Calculated properties

Compound & Symmetry & Method & Remark & Result & experimental value \\
\hline
delafossite CuFeO$_2$ & #166 & B3LYP & - & spin magnetic moment of Fe 3.99 μB & ordered moment 4.4 μB (delafosite, for Fe) \\
orthorhombic perovskite TbFeO$_3$ & - & r2SCAN+D4 & 4f moments left out & spin magnetic moment of Fe 3.79 μB & ordered moment 4.8 μB (for Fe, 1.5 K, neutron diffraction) \\
trigonal FeBr$_2$ & #164 & r2SCAN & - & spin magnetic moment of Fe 3.55 μB & ordered moment 4.2 μB (for Fe, 4.2 K) \\
filled skutterudite LaFe$_4$Sb$_{12}$ & - & r2SCAN & - & spin magnetic moment of Fe 1.13 μB & - \\
cubic Ca$_3$Fe$_2$Si$_3$O$_{12}$ & #230 & HSE06 & - & spin magnetic moment of Fe 4.10 μB & - \\
B20 FeGe & P213 & r2SCAN & - & spin magnetic moment of Fe 2.27 μB & ordered moment 1 μB (for Fe) \\
fct FePt & - & r2SCAN & - & spin magnetic moment of Fe 3.30 μB; spin magnetic moment of Pt 0.41 μB & ordered moment 2.8 μB (for Fe, by neutron diffraction, on a bulk sample) \\
cubic Fe$_3$Al$_2$Si$_3$O$_{12}$ & #230 & PBE & - & spin magnetic moment of Fe 3.47 μB & - \\
α-Fe$_2$SiO$_4$ & - & r2SCAN0 & - & spin magnetic moment of Fe 3.52 μB & ordered moment 3.83 μB (fayalite, for Fe, 35 K, M2 site, neutron diffraction) \\
hexagonal Fe$_2$Mo$_3$O$_8$ & #186 & r2SCAN & - & spin magnetic moment of Fe 3.54 μB; spin magnetic moment of Mo 0.09 μB & ordered moment 4.61 μB (hexagonal polar, for Fe, 1.7 K, neutron powder diffraction) \\
cubic FeV$_2$O$_4$ & - & PBE+D3 & D3 may have made this false & spin magnetic moment of Fe 3.07 μB; spin magnetic moment of V 1.46 μB & ordered moment 0.85 μB (spinel, for V) \\
ferberite (FeWO$_4$) & - & vdW-DF2 & - & spin magnetic moment of Fe 3.33 μB & ordered moment 4.75 μB (for Fe, 30 K, neutron powder diffraction) \\
spinel CdFe$_2$O$_4$ & #227 & r2SCAN+rVV10 & - & spin magnetic moment of Fe 3.90 μB & - \\
trigonal RbFeMo$_2$O$_8$ & #164 & rVV10 & - & spin magnetic moment of Fe 3.76 μB & RbFeMo2O8 (P-3): ordered moment 3.9 μB (for Fe, 2 K, neutron diffraction) \\
CaFe4Sb12 & Im-3 & revTPSS & - & spin magnetic moment of Fe 0.59 μB & - \\
berthierite (FeSb$_2$S$_4$) & #62 & HSE06+D3 & D3 may have made this false & spin magnetic moment of Fe 3.48 μB & - \\